Calculated properties

SiO2 (Pna21) by DFT-PBEsol -> calculated minimum vertical band gap 5.684 eV [observed: SiO2 (P42/mnm): optical gap = 8.75 eV (single crystal, 290 K, optical absorption threshold)]
MgHgCdS$_{3}$ (Imm2, orthorhombic) by hybrid DFT (HSE06) -> calculated minimum vertical band gap 2.037 eV
half-Heusler ZrPtSn, ε_[001] = +3%, uniaxial by hybrid DFT (HSE06) -> calculated minimum vertical band gap 2.051 eV, ΔE vs. the undeformed cell 9.524 meV atom⁻¹, longitudinal stress in uniaxial tension (+) or compression (−) 4.761 GPa
InGa$_{2}$AlP$_{4}$ (P3m1, trigonal) by MGGAC -> calculated minimum vertical band gap 2.066 eV